| formula | symmetry | case | theory | remark | enthalpy of formation [eV/atom] | observed |
|---|---|---|---|---|---|---|
| sodium orthotantalate (Na3TaO4) | I-42m, No. 121 | - | r2SCAN | - | -2.47 | - |
| Pb3In2Zn2P4 | P-3m1 | - | r2SCAN | - | -0.13 | - |
| Ca2O8STe | P-4m2, No. 115 | - | HSE06 | - | -1.95 | - |
| Br2ClCs4H | P2/m, No. 10 | - | PBEsol | - | -1.49 | - |
| Au4Ga4Ni3PdPt4 | I4mm, No. 107 | - | TM | doubtful: it includes the strain energy of another functional's geometry | -0.33 | - |
| Ga5Al3P8 | Amm2 | - | PBEsol | - | -0.47 | - |
| Au2CuSn | R3m, No. 160 | - | SevenNet-0 (machine-learned potential) | - | -0.05 | - |
| Cr3Ge2Mo3 | R32, No. 155 | - | r2SCAN | doubtful: it includes the strain energy of another functional's geometry | 0.00 | - |
| NbTaZr | P3m1, No. 156 | - | PBEsol | - | 0.08 | - |
| CaMgS2 | Pmmn, No. 59 | - | HSE06 | - | -1.77 | - |
| Al7PSb6 | I-4m2, No. 119 | - | PBEsol | - | -0.14 | - |
| BiBr6CdRb | P312, No. 149 | - | MS2 | doubtful: it includes the strain energy of another functional's geometry | -1.14 | - |
| Cd2Nb5 | I4/mmm, No. 139 | - | PET-OMat-S (machine-learned potential) | - | 0.10 | - |
| C3Ta3W2Zr | P3m1, No. 156 | - | RPA@r²SCAN | - | -0.47 | - |
| Ag2C2O6Pb | P-3, No. 147 | - | mBEEF | doubtful: it includes the strain energy of another functional's geometry | -1.14 | - |
| Cd4S3Se3Sn2 | Cm, No. 8 | - | LDA | doubtful: it includes the strain energy of another functional's geometry | -0.51 | - |
| GeHg3O4 | P1, No. 1 | - | PBEsol+D3(BJ) | - | -0.80 | - |
| CuLu2O6Sc | P-1, No. 2 | - | PBEsol | - | -2.86 | - |
| AsIn4N2Sb | P3m1, No. 156 | - | WC | doubtful: it includes the strain energy of another functional's geometry | 0.21 | - |
| Ga2Pu | P6/mmm, No. 191 | - | rMS-RPBEl | - | -0.53 | formation enthalpy -189.9 kJ/mol (solution calorimetry) |
| Ga3Ge2RuY3 | P-62m, No. 189 | - | optB86b-vdW | doubtful: it includes the strain energy of another functional's geometry | -0.78 | - |
| La2MnNi3Sn4 | P-4m2, No. 115 | - | HSE06 | not the ground state | -0.61 | - |
| TaAu | Cmme | - | LDA | - | -0.12 | - |
| Cd2HfN4Zr | Imma, No. 74 | Imma atomic arrangement with 46% mixed pairs | LDA | doubtful: it includes the strain energy of another functional's geometry | -1.25 | - |